We ran PET-OMat-S (machine-learned potential) on tetragonal Zr₂WIn (P4/mmm, no. 123) (remark: without LO-TO splitting) and found that its ω_max(Γ) is 214 cm⁻¹.
When tetragonal Tl₂MgF₄ (I4/mmm, no. 139) is calculated with HSEsol, the atomic volume is 16.1 Å³ per atom.
We ran DFT-HSE06 on tetragonal Ba₂ScAgO₄ (P4/mmm, no. 123) (remark: without LO-TO splitting) and found that its ω_max(Γ) is 605 cm⁻¹.
We ran optB88-vdW on Nb2Ru (P-3m1) and found that its atomic volume is 16.6 Å³ per atom.
When cubic La₂CdSi (Fm-3m, no. 225) is calculated with DFT-PBEsol, the density of states N(E) averaged over approximately E_F ± 0.2 eV is 0.711 states/eV per atom, the mean Fermi velocity ⟨v_F⟩ is 3.456 10⁵ m/s, the modulus of rigidity (Hill average) is 23.00 GPa, the Hill Young's modulus E_H is 61.32 GPa, the elastic constant C11 is 77.71 GPa and the elastic constant C12 is 52.94 GPa.
We ran BEEF-vdW on cubic SrCaAuBi (F-43m, no. 216) and found that its E_f is -0.86 eV/atom.
We ran r²SCAN+D3(BJ) on tetragonal FrLiHgS₂ (I-4m2, no. 119) (remark: without LO-TO splitting) and found that its ω_max(Γ) is 302 cm⁻¹.
We ran SCAN on monoclinic FeHCl₆ (C2/m, no. 12) (at 2 GPa) and found that its net magnetization is 0.00 μB/atom.
When orthorhombic TiRu₅ (Cmmm, no. 65) is calculated with DFT-HSE06, the minimum optical phonon frequency ω_min at the Γ point (imaginary modes negative) is 92.78 cm⁻¹.
We ran DFT-PBEsol on KAgC2N2 (C2/m) and found that its D_calc is 2.338 g/cm3, its average nearest-neighbor distance is 1.585 Å and its average distance between K and its 6 nearest neighbours is 2.828 Å. When KAgC2N2 (P-31c) is measured, the density is 2.36 g/cm³ (298 K).
When tetragonal RuTiAl (I4mm, no. 107) is calculated with DFT-r2SCAN, the net magnetization is 0.32 μB/atom.
When orthorhombic Cs₂VI₃F (Immm, no. 71) (+1% uniaxial strain along [010]) is calculated with DFT-HSE06, the net magnetization is 0.43 μB/atom.
When hexagonal CoCrN₂ (P6₃mc, no. 186) is calculated with DFT-r2SCAN (remark: doubtful: the cells may be in different spin or electronic states, so their differences needn't come from the stated change), the minimum optical phonon frequency ω_min at the Γ point (imaginary modes negative) is 86.85 cm⁻¹.
We ran DFT-r2SCAN on tetragonal NbRh₃Ga₂ (P4/mmm, no. 123) and found that its minimum optical phonon frequency ω_min at the Γ point (imaginary modes negative) is 96.34 cm⁻¹.
When rhombohedral V₂GaC (R3m, no. 160) (on the lattice of Ta2GaC) is calculated with rev-vdW-DF2, the density of states N(E) averaged over approximately E_F ± 0.2 eV is 0.728 states/eV per atom and the mean Fermi velocity ⟨v_F⟩ is 2.419 10⁵ m/s.
When monoclinic Ta₂W₂Cu (C2/m, no. 12) is calculated with PET-MAD-S 1.6 (machine-learned potential), the modulus of rigidity (Hill average) is 67.58 GPa, the Hill Young's modulus E_H is 181.4 GPa, the Poisson's ratio (Voigt–Reuss–Hill average) is 0.342, the longitudinal sound velocity v_l (polycrystalline) is 4.152 km/s, the aggregate shear-wave velocity V_S is 2.033 km/s and the Θ_D (elastic) is 269.2 K.
We ran DFT-PBEsol on orthorhombic ordered Nb₀.₅Ta₁.₅Ru (Amm2, no. 38) (remark: doubtful: the cell and its end members may not have kept one structure) and found that its excess enthalpy over a mechanical mixture of Cmmm NbTa₅ and Cmmm NbRu₅ is -249.0 meV atom⁻¹.
We ran DFT-r2SCAN on rhombohedral ordered Mg₀.₅Zn₀.₅Te (R3m, no. 160) (-0.75% biaxial strain in the (0001) plane) and found that its theoretical lowest direct bandgap is 1.910 eV.
We ran MS2 on rhombohedral YCuZnAl (R3m, no. 160) and found that its theoretical band gap is 0.00 eV.
We ran BEEF-vdW on tetragonal ordered Hg₀.₆Zn₀.₄Te (I-4m2, no. 119) and found that its E_f is -0.20 eV/atom.
When rhombohedral BaTaN₂ (R-3m, no. 166) is calculated with PET-OMat-S (machine-learned potential) (remark: without LO-TO splitting), the ω_max(Γ) is 539 cm⁻¹.
We ran DFT-PBEsol on tetragonal Cs₂Na₂SeIBr (I4mm, no. 107) and found that its minimum optical phonon frequency ω_min at the Γ point (imaginary modes negative) is 16.23 cm⁻¹, its average high-frequency dielectric constant is 2.908, its polarization-averaged long-wavelength refractive index is 1.705 and its n_e − n_o is -0.004.
When ε-Cu3Sn (Pmmn) (+1.6% biaxial strain in the (001) plane) is calculated with r²SCAN+SOC, the atomic volume is 14.2 Å³ per atom. In experiments on unstrained Cu3Sn (Pmmn), the volume is 14.05 Å³/atom (diffraction).
When tetragonal CaRuSi₂ (P4/mmm, no. 123) is calculated with optB88-vdW, the density of states N(E) averaged over approximately E_F ± 0.2 eV is 0.795 states/eV per atom and the mean Fermi velocity ⟨v_F⟩ is 2.796 10⁵ m/s.
We ran SG4 on Cu2AuIn2 (P3m1) (on the lattice of Ni2AuIn2) and found that its density of states N(E) averaged over approximately E_F ± 0.2 eV is 0.245 states/eV per atom.
We ran DFT-r2SCAN on monoclinic Ba₂Cu₂STe₂ (C2/m, no. 12) and found that its average distance between Te and its 3 nearest neighbours is 2.688 Å.
When monoclinic LaGaOSeS (P2₁/m, no. 11) is calculated with BEEF-vdW, the effective mass of electrons is 1.54 m₀.
We ran DFT-HSE06 on tetragonal TaRu₅Si₄ (P4/mmm, no. 123) and found that its E_f is -0.79 eV/atom.
When monoclinic K₂GaCoO₄ (Pm, no. 6) is calculated with PBEsol+DMFT, the largest paramagnetic-state d-shell local moment at long times is 2.012 Bohr magnetons and the largest instantaneous d-shell magnetic moment is 2.197 Bohr magnetons.
When NiZrO3 (R-3) is calculated with DFT-HSE06, the minimum optical phonon frequency ω_min at the Γ point (imaginary modes negative) is 168.5 cm⁻¹.
We ran DFT-r2SCAN on antiperovskite Sc₃InN (Pm-3m, no. 221) and found that its density of states N(E) averaged over approximately E_F ± 0.2 eV is 0.475 states/eV per atom.
When trigonal PbSiCSn (P3m1, no. 156) is calculated with RPA@r²SCAN, the E_f is 0.65 eV/atom.